Computed values

Crystal & Space group & Method & Remark & Shear modulus (Hill average) [GPa] & Young's modulus (Hill average) [GPa] & Elastic constant C11 [GPa] & Elastic constant C12 [GPa] & Elastic constant C44 [GPa] & Poisson's ratio (Hill average) & expt. \\
\hline
zinc-blende InSb & F-43m, #216 & PBE & doubtful & 13.77 & 36.76 & 50.73 & 30.31 & 16.82 & 0.335 & shear modulus 22.1 GPa (isotropic average of measured elastic constants), Young's modulus 61.9 GPa (zincblende, isotropic polycrystal average), C11 67.2 GPa (single crystal, 298 K, adiabatic), C12 36.5 GPa (300 K), C44 31.11 GPa (298 K), Poisson's ratio 0.27 (sphalerite) \\